Simulation summary

According to PBEsol, an isolated sheet of ReWS₂Se₂ (using the NbWS₂Se₂ cell parameters) (remark: doubtful) has a work function Φ of 4.5 eV. According to LDA, chalcopyrite CuGaSe2 (I-42d) has a V/N of 21 Å³ per atom. Measurements on CuGaSe2 (I-42d) find a volume of 21.76 Å³/atom (293 K, diffraction). At the SevenNet-l3i5 (machine-learned potential) level, ordered Hf₀.₂₅Zr₀.₃₇₅Ti₀.₃₇₅N (P2/m) shows a ΔEf of -1.7 eV atom⁻¹. At the PBE level, SnSi₅C₆ (Cm) ((001) plane strained biaxially by -3%) shows an electron effective mass m* of 0.29 m₀.